At the r2SCAN level, CdRhTe [#216] shows a volume per atom of 22 Å³/atom.
At the MACE-MPA-0 (machine-learned potential) level, HgCd5S4Te2 [#156] shows a volume per atom of 30 Å³/atom.
When YSi2 (P6/mmm) is measured, the volume is 17.53 Å³/atom (diffraction). According to WC, ThSi2-type yttrium disilicide [#141] has a volume per atom of 19 Å³/atom.
According to r2SCAN, NiGaSi2O6 [#146] (46% unlike-species pairs, R3 ordering) has a volume per atom of 9 Å³/atom.